DFT results

Task: estimate the GGA-PBEsol result for wurtzite CdSe (P63mc) (-0.75% uniaxial strain along [11-20]).
Answer: E(ε) − E(0) 0.238 meV/atom and uniaxial stress (tension positive) -0.315 GPa

Q: What does PET-OMat-S (machine-learned potential) give for the Sc-Hf-Mo compound ScHfMo₄ (#216) (P = 5 GPa)?
A: The lowest optical-branch frequency at the BZ center (negative for an imaginary mode) is 137.7 cm^-1.

Task: estimate the GGA-PBEsol result for calcium iridium nickel phosphide (CaIrNiP₂) (#119).
Answer: density of electronic states g(E) within roughly 0.2 eV on either side of the Fermi level 0.612 states/eV per atom, single-crystal elastic constant C11 227.5 GPa, single-crystal elastic constant C12 65.21 GPa, single-crystal elastic constant C13 105.9 GPa, single-crystal elastic constant C33 246.6 GPa and single-crystal elastic constant C44 78.91 GPa

Measurements on unstrained AgAlS2 (P3m1) find a volume of 18.14 Å³/atom (diffraction).
Q: What does GGA-PBEsol give for AgAlS2 (R-3m) (-2.4% uniaxial strain along [1-100])?
A: The atomic volume is 19.0 Å³ per atom.

Task: estimate the GGA-PBEsol result for magnesium cadmium zinc oxide (Mg₅CdZn₂O₈) (#123) (P = 2.5 GPa).
Answer: lowest optical-branch frequency at the BZ center (negative for an imaginary mode) 72.69 cm^-1

Q: What does PET-MAD-S 1.6 (machine-learned potential) give for indium gallium arsenide (In₅GaAs₆) (#21)?
A: The bulk modulus K is 56 GPa.

In the lab, YIr (Pm-3m) shows a formation enthalpy of -132 kJ/mol, or -0.683 eV/atom (powder, direct synthesis calorimetry at 1473 K).
Q: What does HSE give for the Y-Ir compound YIr (#194) (remark: doubtful: it relaxed to a cell whose proportions differ from the given one's by over 8%)?
A: The ΔH_f is -0.81 eV per atom.

Q: What does SOGGA11 give for Sn2GeSe3 (P3m1) (+0.8% biaxial strain in the (11-20) plane) (remark: doubtful: differences from other cells or methods may come from unequal k-meshes, smearings or other settings; without LO-TO splitting)?
A: The maximum zone-center phonon frequency (no LO-TO splitting) is 182 cm^-1.

Q: What does GGA-PBEsol give for the Zn-Cu-Ir-Sn compound ZnCuIr₄Sn₄ (#12)?
A: The atomic volume is 17.7 Å³ per atom.

Task: estimate the MACE-MPA-0 (machine-learned potential) result for hafnium silicide (Hf₃Si₅) (#189) (remark: without LO-TO splitting).
Answer: maximum zone-center phonon frequency (no LO-TO splitting) 373 cm^-1

Q: What does Stillinger-Weber (force field) give for Cd₈S₆SeTe (#160)?
A: The single-crystal elastic constant C44 is 33.04 GPa, the Poisson's ratio (Voigt–Reuss–Hill average) is 0.246, the polycrystalline longitudinal elastic wave velocity v_l is 4.541 km/s, the polycrystalline shear wave velocity is 2.636 km/s and the θ_D from elastic constants is 293.2 K.

Task: estimate the MACE-MPA-0 (machine-learned potential) result for ruthenium palladium phosphide (RuPdP) (#129).
Answer: ΔH_f -0.52 eV per atom

Q: What does PET-OMAD-S (machine-learned potential) give for the Nb-Ru-Mo compound NbRuMo₂ (#123)?
A: The G_Hill is 76.92 GPa, the VRH-averaged elastic modulus E is 209.0 GPa, the single-crystal elastic constant C11 is 353.7 GPa, the single-crystal elastic constant C12 is 190.2 GPa, the single-crystal elastic constant C13 is 196.1 GPa and the single-crystal elastic constant C33 is 342.2 GPa.

Q: What does r²SCAN give for magnesium cadmium zinc sulfide (MgCdZn₂S₄) (#38)?
A: The atomic volume is 22.8 Å³ per atom.

Task: estimate the r2SCAN+rVV10 result for the W-Ru-Co compound WRu₃Co₂ (#187).
Answer: density of electronic states g(E) within roughly 0.2 eV on either side of the Fermi level 1.007 states/eV per atom, spin polarisation near the Fermi level -0.04 % and highest spin moment of any atom 1.744 μ_B

Task: estimate the BLYP result for ordered Cd₀.₂Hg₀.₈Se (#44) (remark: doubtful: it includes the strain energy of another functional's geometry).
Answer: ΔH_f -0.35 eV per atom

Measurements on SbF3 (Ama2) at ambient pressure find a volume of 16.76 Å³/atom (diffraction).
Q: What does HSE06+D3 give for antimony(III) fluoride (#40) (P = 2 GPa)?
A: The atomic volume is 15.1 Å³ per atom.

Task: estimate the DFT-LDA result for Ge₂Sc (#69).
Answer: density of electronic states g(E) within roughly 0.4 eV on either side of the Fermi level 0.624 states/eV per atom

Task: estimate the DFT-LDA result for hafnium vanadium tungsten oxide (HfV₂WO₁₀) (#75) (remark: doubtful).
Answer: conduction-band effective mass 1.04 m₀

Q: What does DSH give for Li₂GaO₂F (#164) (keeping the Li₂AlO₂F lattice)?
A: The theoretical band-gap energy is 9.09 eV.

Task: estimate the MACE-MPA-0 (machine-learned potential) result for CsRbNa₂Ti₂O₆ (#38).
Answer: atomic volume 16.1 Å³ per atom

Task: estimate the AM05 result for the Hf-In-Al compound HfIn₂Al (#119).
Answer: density of electronic states g(E) within roughly 0.2 eV on either side of the Fermi level 0.328 states/eV per atom and mean Fermi velocity ⟨v_F⟩ 6.785 10⁵ m/s

Q: What does HSE give for silver lead bromide (Ag₂PbBr₄) (#12)?
A: The theoretical smallest valence-to-conduction band gap at the same k-point is 3.768 eV.

In the lab, MnPt3 (Pm-3m) shows a volume of 14.80 Å³/atom (diffraction).
Q: What does r²SCAN give for L12 MnPt₃?
A: The atomic volume is 14.9 Å³ per atom.